Simulation summary

When LiAg (P3m1) (+1% uniaxial strain along [11-20]) is calculated with WC, the electronic DOS in a window of about ±0.2 eV centered on the Fermi energy is 0.325 states/eV per atom, the average electron speed at the Fermi level is 9.746 10⁵ m/s and the axial stress under uniaxial loading (tensile positive) is 0.165 GPa.

When ordered Zr0.5Hf0.5Si (No. 26) is calculated with DFT (PBEsol), the computed band gap is 0.0 eV.

We ran DFT (PBEsol) on Zr2CN (C2/c) and found that its electronic DOS in a window of about ±0.4 eV centered on the Fermi energy is 0.256 states/eV per atom and its E − E(C2/m ordering) is -0.261 meV atom⁻¹.

We ran DFT-LDA on ordered Cs0.5Rb0.5Cl0.5I0.5 (No. 160) and found that its formation energy from the elements is -2.0 eV/atom.

We ran GFN1-xTB (tight binding) on SnSi4C5 (I-4m2) and found that its single-crystal elastic constant C13 is 134.3 GPa, its single-crystal elastic constant C33 is 298.2 GPa and its single-crystal elastic constant C44 is 142.0 GPa.

We ran MACE-MPA-0 (machine-learned potential) on Cs2LiInCl6 (P4/mmm) (-0.8% biaxial strain in the (001) plane) (remark: doubtful: it relaxed to a cell whose proportions differ from the given one's by over 8%) and found that its E_strained − E_unstrained is 0.523 meV atom⁻¹ and its average in-plane stress (σxx + σyy)/2 (tensile > 0) is -0.331 GPa.

We ran DFT (PBEsol) on CuAlBi2P2 (No. 5) and found that its computed band gap is 0.0 eV.

We ran DFT (PBEsol) on Hf2CN (No. 166) (-0.5% (0001) biaxial strain) and found that its relative change in the (0001) interplanar spacing is 0.308 %.

We ran DFT (PBEsol) on Al5GaN6 (No. 156) and found that its bulk modulus B0 is 199 GPa.

When AgAl (Pmmn) (-1.2% biaxial strain in the (010) plane) is calculated with DFT (PBEsol) (remark: doubtful: it includes the strain energy of another functional's geometry), the E_strained − E_unstrained is -3.363 meV atom⁻¹.

We ran PW91 on KMnP (No. 129) (remark: not the ground state) and found that its net spin moment is 0.5 μB per atom.

We ran rev-vdW-DF2 on SnMgS2 (P4mm) and found that its atomic volume is 24 A^3/atom.

When HfNbO4 (No. 115) is calculated with r2SCAN meta-GGA (remark: doubtful: it includes the strain energy of another functional's geometry), the formation energy from the elements is -3.2 eV/atom.

We ran DFT (PBEsol) on ordered CsI0.5Br0.5 (No. 225) (-1.6% (001) biaxial strain) (remark: without LO-TO splitting) and found that its highest optical phonon frequency at Γ is 74 cm-1.

When rutile TaO2 (P42/mnm) is calculated with MACE-MPA-0 (machine-learned potential), the formation energy from the elements is -2.7 eV/atom.

We ran rev-vdW-DF2 on ordered In0.5Ga0.5P0.5As0.5 (No. 115) ((110) plane strained biaxially by -3.6%, remaining dimensions unchanged) and found that its computed band gap is 0.4 eV.

We ran rev-vdW-DF2 on ordered WSe1.5Te0.5 (No. 156) (at 2 GPa) and found that its ΔV/V is -3.964 %.

We ran DFT (PBE) on ScBO3 (No. 59) and found that its atomic volume is 11 A^3/atom. Experiment gives ScBO3 (R-3c) a volume of 9.93 Å³/atom (diffraction).

When NbSiC2 (No. 156) (+0.8% (0001) biaxial strain) is calculated with DFT (PBE), the electronic DOS in a window of about ±0.4 eV centered on the Fermi energy is 0.358 states/eV per atom, the E_strained − E_unstrained is 1.728 meV atom⁻¹ and the average in-plane stress (σxx + σyy)/2 (tensile > 0) is 2.915 GPa.

We ran GW (G0W0 from PBEsol) on Na2Be3S4 (No. 187) and found that its computed band gap is 4.1 eV.

When TiMo (No. 221) is calculated with SevenNet-0 (machine-learned potential), the atomic volume is 16 A^3/atom.

When a sheet of CdTeMoO6 is calculated with HSE06@PBE, the electron affinity (EA) is 4.0 eV.

When KYInTaO6 (No. 99) (constrained to the KYBiTaO6 lattice) is calculated with LAK, the computed lowest direct bandgap is 2.951 eV.

We ran DFT (PBEsol) on ordered CdS0.25Se0.5Te0.25 (No. 6) and found that its D_calc is 5.567 g/cm3, its average nearest-neighbour interatomic distance is 2.601 Å, its unit-cell parameter a is 7.057 Å, its b-axis lattice constant is 4.327 Å, its unit-cell edge length c is 7.496 Å and its angle between the a and c axes of the conventional cell is 90.12 °.